rhombohedral BaTiO$_{3}$, +0.8% biaxial strain in the (11-20) plane | BEEF-vdW | cell volume per atom 13.8 Å3/atom; vs lab value: unstrained BaTiO3 (R3m): volume 12.84 Å³/atom (diffraction)
K$_{3}$La$_{3}$S$_{3}$Te$_{2}$Se (Cm, no. 8) | N12 | reciprocal of the direction-averaged inverse hole effective mass 0.840 m₀ | energy relative to the composition-weighted average of KLaSSe and KLaSTe in their R3m forms 4.246 meV atom⁻¹
B$_{3}$N$_{2}$P (Imm2, no. 44), +2.4% biaxial strain in the (100) plane | GGA-PBEsol | cell parameter a 2.755 Å | lattice constant b 8.598 Å | c 4.034 Å | density 3.176 g/cc | mean distance to the closest neighbouring atom 1.674 Å | minimum distance from P to its nearest neighbors 1.864 Å
hexagonal FeGe (P6/mmm, no. 191), -1.5% biaxial strain in the (10-10) plane | LDA | computed energy gap 0.00 eV; vs lab value: unstrained FeGe (hexagonal kagome (CoSn type), P6/mmm): band gap 0 eV (metallic, no gap)
CuO (P3m1, no. 156) | HSE06 (remark: doubtful: a missing or small moment may come from starting with too little spin, or none) | cell volume per atom 11.2 Å3/atom; vs lab value: CuO (C2/c): volume 10.13 Å³/atom (diffraction)
Cu$_{2}$ZnSiS$_{4}$ (Pc, no. 7), +0.75% biaxial strain in the (001) plane | r²SCAN | total (electronic + ionic) dielectric constant 8.8
Tl$_{2}$PbCl$_{4}$ (C2/m, no. 12) | HSE06 | formation energy -1.14 eV per atom
cubic BP, +2% uniaxial strain along [110] | B1WC | computed lowest direct band-gap energy E$_{dir}$ 4.154 eV; vs lab value: BP (F-43m): smallest direct gap 4.25 eV (film, photo- and electroreflectance)
LiCu2SbS4 (I-42m), on the lattice of LiCu2BiS4 | SevenNet-0 (machine-learned potential) | lowest q = 0 optical phonon frequency ν$_{opt}$ (minus sign if imaginary) 67.12 cm⁻¹
SrCaN$_{4}$ (C2, no. 5), -1% uniaxial strain along [010] | MACE-MPA-0 (machine-learned potential) (remark: without LO-TO splitting) | highest Γ-point phonon frequency 1480 cm⁻¹
NaSrTeI (R3m, no. 160), on the lattice of NaCaTeI | PBEsol0 | computed energy gap 3.83 eV
Li$_{2}$Al$_{2}$SSe$_{3}$ (C2, no. 5) | GGA-PBEsol | isotropic aggregate V$_{S}$ 2.384 km/s | Θ$_{D}$ (elastic) 283.3 K
CsRbBr$_{2}$F$_{2}$ (I4mm, no. 107), at 4 GPa | r2SCAN+D3(BJ) | cell volume per atom 24.9 Å3/atom
BAl$_{3}$P$_{3}$As (Pmm2, no. 25) | r²SCAN | B$_{0}$ 97 GPa
Nb$_{6}$Pt$_{3}$CuNi$_{2}$ (C2/m, no. 12), at 5 GPa | GGA-PBEsol | cell volume per atom 14.7 Å3/atom
Mg$_{4}$HfGeO$_{8}$ (F-43m, no. 216) | GGA-PBEsol | Hill shear modulus 72.77 GPa | aggregate Young's modulus Y (VRH) 188.8 GPa | single-crystal elastic constant C11 230.3 GPa | single-crystal elastic constant C12 117.3 GPa | single-crystal elastic constant C44 86.23 GPa
BaSrPtBr (P2$_{1}$/m, no. 11), on the lattice of BaSrPtI | GGA-PBEsol (remark: without LO-TO splitting) | highest Γ-point phonon frequency 127 cm⁻¹
In3Ga2P4Sb (R3m) | N12 | cell volume per atom 24.6 Å3/atom
ScRh$_{2}$In (Fm-3m, no. 225) | GGA-PBEsol | lowest q = 0 optical phonon frequency ν$_{opt}$ (minus sign if imaginary) 166.2 cm⁻¹
PdIn (R-3m, no. 166) | r²SCAN | electron-phonon resistivity at 300 K 10.8 micro-ohm cm
Ca4In (I4/m) | HSE06 | cell volume per atom 37.7 Å3/atom
As$_{3}$PO$_{4}$F$_{4}$ (P1, no. 1) | r2SCAN+D3(BJ) | total (electronic + ionic) dielectric constant 4.9
PtSi (Pm-3m) | LDA | density of states N(E) averaged over approximately E$_{F}$ ± 0.2 eV 0.322 states/eV per atom | average band velocity magnitude at E$_{F}$ 10.34 10⁵ m/s
ZrTiPd$_{2}$Cu$_{2}$Al$_{2}$ (P-4m2, no. 115) | vdW-DF-C09 | density of states N(E) averaged over approximately E$_{F}$ ± 0.2 eV 0.467 states/eV per atom
SrAl$_{2}$S$_{4}$ (I422, no. 97) | GGA-PBEsol | total (electronic + ionic) dielectric constant 9.4
K$_{2}$V$_{2}$Br$_{5}$Cl (Amm2, no. 38) | r2SCAN+rVV10 (remark: not the ground state) | net spin moment 0.60 μB/atom
RhGaBr$_{6}$ (C2, no. 5) | rVV10 (remark: doubtful) | effective mass of electrons 2.14 m₀
Y$_{4}$Ge$_{2}$BrCl$_{3}$ (Cm, no. 8) | HSE06+D3(BJ) | computed energy gap 0.37 eV
TaNiCo4 (F-43m) | EAM (force field) | Hill shear modulus 65.28 GPa | aggregate Young's modulus Y (VRH) 174.5 GPa | single-crystal elastic constant C11 241.9 GPa | single-crystal elastic constant C12 146.2 GPa | single-crystal elastic constant C44 80.39 GPa | Poisson's ratio ν$_{H}$ in the Hill approximation 0.337
Pb$_{2}$Sn$_{2}$HgSe$_{5}$ (Cm, no. 8) | HSE06 | effective mass of electrons 0.24 m₀
LiRuCl$_{6}$ (P-1, no. 2) | r²SCAN | cell volume per atom 22.4 Å3/atom
Co$_{4}$Ni (Immm, no. 71) | MEAM (force field) | B$_{0}$ 201 GPa